1. Pd₂Co₃ [R3̄m]: MEAM (force field) (remark: without LO-TO splitting) highest optical phonon frequency at Γ 319 1/cm
2. Hf₂CAs [R3̄m]: PET-OMAD-S (machine-learned potential) (remark: without LO-TO splitting) highest optical phonon frequency at Γ 522 1/cm
3. 6H-SiC [P6₃mc], at 12 GPa, started as P63mc (form 2): DFT-PBEsol (remark: without LO-TO splitting) highest optical phonon frequency at Γ 986 1/cm; vs experiment: SiC (3-layer polytype, F-43m) at ambient pressure: highest zone-centre phonon 795 cm⁻¹ (Raman)
4. TaS₂, sheet: PET-OMat-S (machine-learned potential) (remark: without LO-TO splitting) highest optical phonon frequency at Γ 392 1/cm